First-principles data

With PET-OMat-S (machine-learned potential), we obtain for iron (No. 225) an average volume per atom of 10.3 Å³ per atom. Experiment gives Fe (Im-3m) a volume of 11.78 Å³/atom (298 K, diffraction).

Calculations on AgCuAl2 (No. 10) with PET-OMAD-S (machine-learned potential) yield a lowest Γ-point phonon frequency excluding acoustic modes (imaginary reported as negative) of 71.94 cm⁻¹.

Calculations on a two-dimensional structure of CaPb3I8 with r2SCAN+rVV10 yield an E_vac − E_CBM of 3.48 eV.

With SevenNet-0 (machine-learned potential), we obtain for In2Al2P3As (No. 160) ((0001)-plane biaxial strain: -3.6%, cell clamped out of plane) a total energy per atom referenced to zero strain of 32.05 meV/atom and a half-trace of the in-plane stress tensor (compression negative) of -6.278 GPa.

With LAK, we obtain for YHf2Zr (No. 187) an average volume per atom of 26.0 Å³ per atom.

With DFT-r2SCAN, we obtain for SrTi2ZrO6 (No. 123) (at a pressure of 16 GPa) an average DOS within approximately ±0.2 eV of the Fermi level of 0.450 states/eV per atom and a largest local spin magnetic moment μ_spin of 0.000 Bohr magnetons.

Calculations on fluorite-type strontium chloride with PBE+D2 yield a calculated E_g^dir of 5.522 eV. When it is measured, the band gap is 7.5 eV.

Calculations on NbVC (No. 156) with DFT-r2SCAN yield an average DOS within approximately ±0.2 eV of the Fermi level of 0.406 states/eV per atom and a Fermi-surface average of v_F of 2.709 10⁵ m/s.

Calculations on Au2InSn (No. 123) with WC yield a Fermi-surface average of v_F of 11.11 10⁵ m/s.

Calculations on a two-dimensional structure of AlGa5Se6 with DFT-r2SCAN (remark: doubtful) yield an ionization potential (IP) of 6.03 eV.

With DFT-PBE, we obtain for MoTiN2 (R3m) (remark: doubtful: it includes the strain energy of another functional's geometry) a ΔH_f of -0.74 eV atom⁻¹.

Calculations on LiPt2Ge (No. 225) with rev-vdW-DF2 yield an average DOS within approximately ±0.2 eV of the Fermi level of 0.587 states/eV per atom and a Fermi-surface average of v_F of 5.340 10⁵ m/s.

Calculations on PbBi2ZrO6 (R3) (R3 order with 80% unlike pairs) with DFT (LDA) yield a ρ_calc of 8.952 g/cc, a mean nearest-neighbour (NN) spacing of 2.170 Å, a unit-cell edge length a of 5.847 Å and a cell length c of 30.54 Å.

Calculations on Al3GaO6 (R-3) (R-3 order with 29% unlike pairs) with rSCAN yield a calculated energy gap of 5.65 eV. Measurements on Al3GaO6 (alloy, R-3c) find a band gap of 7.88 eV (film, XPS energy-loss onset).

With optB88-vdW, we obtain for Bi2FeAlO6 (No. 123) (at a pressure of 6 GPa) (remark: doubtful) a largest local spin magnetic moment μ_spin of 1.368 Bohr magnetons.

With GFN1-xTB (tight binding), we obtain for SnGeSi4 (No. 44) (-2.25% biaxial strain parallel to (001)) a total energy per atom referenced to zero strain of 8.285 meV/atom and a half-trace of the in-plane stress tensor (compression negative) of -2.510 GPa.

Calculations on Zn2SnGeO6 (No. 146) (-1% biaxial strain parallel to (0001)) with DFT-PBE yield a strain along the (0001) plane normal of 0.766 %.

Calculations on In2PAs (P3m1) with DFT-PBEsol yield an average volume per atom of 26.8 Å³ per atom.

Calculations on a sheet of SnSSe (on the lattice of MoSSe) with WC (remark: doubtful) yield a work function φ of 5.20 eV.

With PBE0, we obtain for ordered In0.5Al0.5Sb (No. 156) a calculated E_g^dir of 1.586 eV.

Calculations on ordered In0.5Sc0.5N (No. 8) with DFT-r2SCAN yield a ΔH_f of -1.00 eV atom⁻¹.

Calculations on Hf6TiC7 (No. 166) with DFT-r2SCAN yield an average DOS within approximately ±0.4 eV of the Fermi level of 0.131 states/eV per atom.

With DFT (LDA), we obtain for ordered BiTe0.5Se0.5 (No. 156) (+0.75% biaxial strain parallel to (0001)) (remark: doubtful: the gap is so narrow that the bands may be crossed or inverted) a calculated energy gap of 0.11 eV.

With DFT (LDA), we obtain for rhombohedral lanthanum aluminate (No. 167) ((0001)-plane biaxial strain: +3%, cell clamped out of plane) a mean nearest-neighbour (NN) spacing of 2.040 Å, a shortest bond length from O to its first coordination sphere of 1.927 Å and a longest O–X distance (X = first-shell neighbor) of 1.927 Å.

Calculations on a two-dimensional structure of ordered Hf0.5Zr0.5S2 (+1.2% uniaxial strain along the shortest lattice vector) with DFT-r2SCAN yield an ionization potential (IP) of 6.78 eV.

Calculations on silver arsenide (No. 25) (-2% biaxial strain parallel to (001)) with optB86b-vdW yield an average volume per atom of 17.5 Å³ per atom.

With PET-OMat-S (machine-learned potential), we obtain for HfZr2CN2 (No. 12) (remark: without LO-TO splitting) an ω_max(Γ) of 610 cm⁻¹.

With revPBE, we obtain for L10 NiCu (P4/mmm) (remark: doubtful) an average DOS within approximately ±0.2 eV of the Fermi level of 1.253 states/eV per atom.

Calculations on Ge2N2O (No. 44) (+3% uniaxial strain parallel to [010]) with DFT-PBE yield a unit-cell edge length a of 3.106 Å, a lattice parameter b of 9.608 Å, a cell length c of 4.867 Å, a ρ_calc of 4.329 g/cc, a mean nearest-neighbour (NN) spacing of 1.814 Å and a shortest bond length from Ge to its first coordination sphere of 1.791 Å.

With HSE06@PBE, we obtain for monoclinic GaAlO3 (No. 12) (-2% biaxial strain parallel to (001)) a calculated energy gap of 5.36 eV. Measurements on GaAlO3 (alloy, R-3c) find a band gap of 6.45 eV (film, XPS energy-loss onset).

Calculations on RhCu (P-6m2) with MACE-MPA-0 (machine-learned potential) yield a bulk modulus K of 187 GPa.

Calculations on Re3B (Cmcm) (-1.5% biaxial strain in the (001) plane) with DFT-PBEsol yield a calculated energy gap of 0.00 eV. Experimentally, unstrained Re3B (Cmcm) has a band gap of 0 eV (a metal, no gap).